First-principles data

Crystal & Space group & Case & Method & Remark & Volume per atom [Å³/atom] & observed \\
\hline
cubic strontium tin oxide & Pm-3m & at 4 GPa & WC & - & 13.3 & SrSnO3 (Pnma) at ambient pressure: volume = 13.07 Å³/atom (diffraction) \\
SrBaTi$_{2}$O$_{6}$ & P4/mmm & - & DFT-PBEsol & - & 12.1 & - \\
Ag$_{6}$S$_{2}$HCl & C2 & - & DFT-PBEsol & doubtful & 18.5 & - \\
Cd2HgS3 & I-4m2 & -1% biaxial strain in the (001) plane & DFT-PBEsol & - & 24.9 & - \\
cubic Rb$_{2}$HfI$_{6}$ & - & - & DFT (r2SCAN) & - & 44.0 & - \\
BiSbSe2Te & R3m & - & optB88-vdW & - & 30.5 & - \\
minrecordite CaZnC$_{2}$O$_{6}$ & - & - & MACE-MPA-0 (machine-learned potential) & - & 11.2 & - \\
SnZnO2 & R3m & - & MACE-MPA-0 (machine-learned potential) & - & 15.7 & - \\
CsKMoF$_{6}$ & F-43m & +2.4% uniaxial strain along [111] & DFT (LDA) & - & 17.0 & - \\
Mo$_{2}$Rh & Fm-3m & - & DFT-PBEsol & - & 17.3 & - \\
wurtzite gallium monoarsenide & P6$_{3}$mc & - & PET-MAD-S 1.6 (machine-learned potential) & - & 22.8 & GaAs (F-43m): volume = 22.59 Å³/atom (diffraction) \\
pyrite-type palladium disulfide & - & - & DFT-PBE & - & 17.6 & PdS2 (Pbca): volume = 18.99 Å³/atom (diffraction) \\
CdHg3Br8 & P-42m & -2% biaxial strain in the (001) plane & PET-OMAD-S+D3(BJ) (machine-learned potential) & - & 30.2 & - \\
MoSi$_{7}$C$_{8}$ & R3m & -0.5% uniaxial strain along [0001] & DFT (r2SCAN) & - & 10.6 & - \\
AgIn & P-6m2 & - & RPBE & - & 22.4 & - \\
HfNb$_{3}$O$_{8}$ & Cm & - & DFT-PBEsol & - & 13.3 & - \\